Crystal; Symmetry; System; Method; Remark; Result; experimental value
SnSi3CGe3; Amm2; (010) surface plane, 16.5 Å thick; r2SCAN; doubtful: it includes the strain energy of another functional's geometry; surface energy 0.43 J m-2; -
Ba2MgF6 (barium magnesium fluoride); P-3m1; -; GW (G0W0@r²SCAN); -; "theoretical max. energy gap near EF 11.06 eV; theoretical highest occupied to lowest unoccupied eigenvalue gap 11.06 eV"; -
Ge4Si11C; Pm; neutral Si vacancy (site 6 of 11), 32-atom cell, from the pure elements; optB86b-vdW; doubtful: it includes the strain energy of another functional's geometry; energy of formation 1.40 eV; -
MnPtGe (manganese platinum germanide); P-6m2; (11-20) surface plane, 6.4 Å thick; PBEsol; -; work function 4.65 eV; -
La6Co2Pd intermetallic; -; thin (11-20)-oriented layer, thickness ≈ 14 Å, indexed as {10-10} in the underlying hexagonal cell, Y substituted for the outermost La; PBEsol; -; "average nearest-neighbour interatomic distance 2.648 Å; z_max − z_min of the atomic positions 12.07 Å; nearest-neighbor distance between a substituted site and the rest of the film 2.525 Å"; -
aluminum nitride; P-6m2; -; rVV10; -; highest Γ-point phonon frequency of the simulation cell 873.2 cm⁻¹; -
PdNi4Cu4 intermetallic; I4/mmm; (110) surface plane, 10.7 Å thick; r2SCAN; -; "density of states within about 0.2 eV of the Fermi energy 0.806 states/eV per atom; spin polarization near EF -53.74 %; largest atomic spin magnetic moment 0.896 μB"; -
mitrofanovite Pt3Te4; -; substitutional Al impurity at the Pt site (next to 3 Pt and 3 Te), site fraction 1/12; r²SCAN+SOC; doubtful: it includes the strain energy of another functional's geometry; substitution energy E_sub 0.39 eV; -
Sc2Al3Ge2 (scandium aluminum germanide); -; thin (100)-oriented layer, ~10 Å thick, indexed on the ordered crystal's axes, outermost Al replaced by In; LDA; -; density of states within about 0.2 eV of the Fermi energy 0.494 states/eV per atom; -
La2Pd6Al intermetallic; -; thin (10-10)-oriented layer, ~10 Å thick, indexed on the ordered crystal's axes, outermost La replaced by Lu; PBEsol; -; "average nearest-neighbour interatomic distance 2.533 Å; z_max − z_min of the atomic positions 7.861 Å; nearest-neighbor distance between a substituted site and the rest of the film 2.714 Å"; -
orthorhombic platinum silicide; Pnma; substitutional Pd impurity at the Pt site, doped with 12.5% palladium; PBEsol; -; density of states within about 0.4 eV of the Fermi energy 0.244 states/eV per atom; -
Hf4BC3; Pm-3m; substitutional N impurity at the B site, site fraction 1/4; r2SCAN; -; "lattice parameter a 4.658 Å; average distance from the impurity site to the 6 nearest atoms 2.296 Å; relative change in mean atomic volume -1.126 %"; -
MgCu5; C2/m; (100) surface, 7.8 Å film; r²SCAN+D3(BJ)-ATM; -; work function 4.50 eV; -
RbNbOBr4; C2; -; HISS; -; "theoretical max. energy gap near EF 3.354 eV; theoretical highest occupied to lowest unoccupied eigenvalue gap 3.354 eV"; -
TaFeB; P-62m; (10-10) surface, 20.5 Å film; PBEsol; -; "average nearest-neighbour interatomic distance 2.232 Å; distance between the top and bottom atomic planes of the slab 19.37 Å"; -
YRe4Si2 (yttrium rhenium silicide); P42/mnm; (001) surface plane, 8.2 Å thick; SG4; -; work function 4.51 eV; -
LuPdAl intermetallic; P-62m; (10-10) surface plane, 6.2 Å thick; r2SCAN; doubtful; density of states within about 0.2 eV of the Fermi energy 0.893 states/eV per atom; -
Mg2Cd3Se2Te3; Cm; neutral Mg vacancy (next to 3 Se and 1 Te), 30-atom cell, μi = μi(pure element); PBEsol+D3(BJ); doubtful: it includes the strain energy of another functional's geometry; energy of formation 4.42 eV; -
strontium aluminum niobate; Fm-3m; substitutional P impurity at the O site, site fraction 1/24; LDA; -; "total spin moment ms of the cell 1.001 μB; largest atomic spin magnetic moment 0.271 μB"; -
Ca4Cu8SiGeAs6; I-42m; -; r2SCAN; -; volume per atom 17.3 Å^3/atom; -
barium disilicide; Pnma; -; PBEsol; -; "lattice parameter a 8.862 Å; lattice parameter b 6.620 Å; length of lattice vector c 11.35 Å"; a = 8.92, b = 6.75, c = 11.57 Å (diffraction, on the paper's own axes)
LaCu10In; Pmmm; Pt substituting for Cu (site 3 of 5), 1 in 20; r2SCAN; -; "lattice parameter a 4.145 Å; lattice parameter b 4.958 Å; length of lattice vector c 8.676 Å; average distance from the impurity site to the 12 nearest atoms 2.701 Å; relative change in mean atomic volume 1.449 %"; -
CsNaHgTe2 (cesium sodium mercury telluride); C2/m; -; LDA; -; "theoretical max. energy gap near EF 1.468 eV; theoretical highest occupied to lowest unoccupied eigenvalue gap 1.468 eV"; -
cubic calcium metasilicate perovskite; Pm-3m; substitutional Ir impurity at the Ca site, site fraction 1/7; r2SCAN; -; "total spin moment ms of the cell 3.001 μB; largest atomic spin magnetic moment 2.463 μB"; -